{"formula": "Fe2ZrSi2", "sg": "I4/mmm", "xc": "DFT-PBEsol", "density of electronic states g(E) within roughly 0.2 eV on either side of the Fermi level [states/eV per atom]": 0.811}
{"formula": "GeSi8C3", "sg": "P3m1", "xc": "mBEEF", "cell volume per atom [A^3/atom]": 14.8}
{"formula": "Zr4S2Se5Te", "sg": "P3m1", "case": "(0001) biaxial strain, ε = -1.5%", "xc": "r²SCAN+D3(BJ)", "relative change in the (0001) interplanar spacing [%]": 0.723}
{"formula": "CsTaCl6 (cesium hexachlorotantalate(V))", "sg": "C2/m", "xc": "vdW-DF-C09", "remark": "doubtful: it relaxed to a cell whose proportions differ from the given one's by over 8%", "conduction-band effective mass [mₑ]": 1.20}
{"formula": "beta-germanium(IV) nitride", "case": "+3.6% shear deformation between [1-100] and [11-20]", "xc": "DFT-HSE06", "calculated lowest direct bandgap [eV]": 3.805, "E(ε) − E(0) [meV/atom]": 4.032, "τ [GPa]": 2.920}
{"formula": "Co8W3Mo", "sg": "P-4m2", "xc": "SevenNet-l3i5 (machine-learned potential)", "K_0 [GPa]": 316}
{"formula": "SnGa2La5", "sg": "I4/mcm", "xc": "DFT-HSE06", "density of electronic states g(E) within roughly 0.4 eV on either side of the Fermi level [states/eV per atom]": 0.759}
{"formula": "AgHfSi2", "sg": "P4/nmm", "xc": "DFT-r2SCAN", "E_f [eV atom⁻¹]": -0.27}
{"formula": "Cd7S5Se2", "sg": "C2/m", "xc": "optB88-vdW", "density of electronic states g(E) within roughly 0.4 eV on either side of the Fermi level [states/eV per atom]": 0.200}
{"formula": "Co2Fe2Mn3", "sg": "Fmmm", "case": "+2.4% strain applied along the [001] axis", "xc": "PBEsol+DMFT", "maximum dynamically screened moment of a d shell in the paramagnetic state [μ_B]": 3.384, "largest instantaneous d-shell moment m_inst [μ_B]": 3.586}
{"formula": "VW3S8", "sg": "P-6m2", "xc": "rev-vdW-DF2", "cell volume per atom [A^3/atom]": 17.7}
{"formula": "SnH4 (tin tetrahydride)", "sg": "I-43m", "xc": "B3PW91", "calculated energy gap [eV]": 7.71}
{"formula": "L12 titanium trialuminide", "sg": "Pm-3m", "case": "(001) biaxial strain, ε = -1.5%", "xc": "WC", "589 nm reflectivity [%]": 51.90, "refractive index at a wavelength of 589 nm": 3.278, "imaginary part of the refractive index at 589 nm": 2.993, "refractive index at a wavelength of 193 nm": 0.795, "imaginary part of the refractive index at 193 nm": 3.204}
{"formula": "Ta2O5 (tantalum(V) oxide)", "sg": "C2/m", "case": "-2.4% strain applied along the [100] axis", "xc": "DFT-r2SCAN", "cell volume per atom [A^3/atom]": 17.0, "experiment": "unstrained Ta2O5 (Pmmm): volume = 12.73 Å³/atom (diffraction)"}
{"formula": "V2O5 (vanadia)", "sg": "Pbam", "case": "+3% shear deformation between [010] and [001]", "xc": "DFT-r2SCAN", "conduction-band effective mass [mₑ]": 1.02}
{"formula": "CrAs2 (chromium diarsenide)", "sg": "Pnn2", "xc": "DFT-r2SCAN", "longest As–neighbour distance in the first coordination sphere [Å]": 2.544}
{"formula": "Sc3Se2S2", "sg": "C2/m", "case": "+1% strain applied along the [010] axis", "xc": "DFT-r2SCAN", "calculated energy gap [eV]": 0.00}
{"formula": "InPt2Y2", "sg": "P4/mbm", "case": "(001) biaxial strain, ε = +1.5%", "xc": "r²SCAN+SOC", "average in-plane stress (σ_xx + σ_yy)/2 (tensile > 0) [GPa]": 2.324}
{"formula": "CoPd4Zn", "sg": "P4/mmm", "xc": "PET-OMat-S (machine-learned potential)", "remark": "without LO-TO splitting", "maximum zone-center phonon frequency (no LO-TO splitting) [cm^-1]": 221}
{"formula": "PbSbF5", "sg": "Cc", "xc": "DFT (LDA)", "calculated energy gap [eV]": 4.14}
{"formula": "AlPd2Sr2", "sg": "Fdd2", "case": "(001) biaxial strain, ε = +2%", "xc": "DFT-PBEsol", "cell volume per atom [A^3/atom]": 24.5, "experiment": "unstrained AlPd2Sr2 (Fdd2): volume = 24.52 Å³/atom (293 K, diffraction)"}
{"formula": "PtPdMo", "sg": "Cmmm", "xc": "DFT-PBEsol", "E_f [eV atom⁻¹]": -0.25}
{"formula": "Mg2Pd2Ga", "sg": "Immm", "xc": "WC", "density of electronic states g(E) within roughly 0.2 eV on either side of the Fermi level [states/eV per atom]": 0.362}
{"formula": "Sb4SSeTe4", "case": "nanosheet, uniaxial strain ε_xx = -1%, x ∥ shortest lattice vector", "xc": "DFT-r2SCAN", "remark": "doubtful", "EA [eV]": 4.04}
{"formula": "Au2Nb3Ti3", "sg": "R32", "xc": "DFT-r2SCAN", "589 nm reflectivity [%]": 67.42, "refractive index at a wavelength of 589 nm": 2.865, "imaginary part of the refractive index at 589 nm": 4.499, "refractive index at a wavelength of 193 nm": 1.436, "imaginary part of the refractive index at 193 nm": 2.387}
{"formula": "SnAu3Cu2", "sg": "Cmmm", "xc": "DFT-r2SCAN", "cell volume per atom [A^3/atom]": 16.5}
{"formula": "CAsF5N2OTe2", "sg": "P21/c", "xc": "rVV10", "G_H [GPa]": 6.17, "Young's modulus E in the Hill approximation [GPa]": 16.74, "Poisson's ratio (Hill)": 0.356}
{"formula": "SbNO2F6", "sg": "Cmmm", "case": "at 4 GPa", "xc": "HSE06+D3", "calculated lowest direct bandgap [eV]": 6.238, "50th-percentile optical transition energy [eV]": 14.19}
{"formula": "Sn4Zr4TiHf", "sg": "P4/m", "xc": "DFT-PBEsol", "calculated energy gap [eV]": 0.00}
{"formula": "ScIn3O6", "sg": "R-3", "xc": "DFT-r2SCAN", "K_0 [GPa]": 168}
{"formula": "ZnBa3Se4", "sg": "R-3c", "xc": "MACE-MPA-0 (machine-learned potential)", "K_0 [GPa]": 35}
{"formula": "PbSnO3", "sg": "I4/mcm", "xc": "revTPSS", "calculated lowest direct bandgap [eV]": 2.352, "experiment": "PbSnO3 (Fd-3m): band gap = 2.8 eV (powder, UV-vis diffuse reflectance)"}